DFT results

According to r2SCAN+D4, 1T-PdTe2 has a volume of 24.6 Å³/atom. Experimentally, PdTe2 (P-3m1) has a volume of 23.90 Å³/atom (113 K, diffraction). According to r²SCAN, SmCo2P2 (Pnma) has a formation energy of -0.98 eV/atom.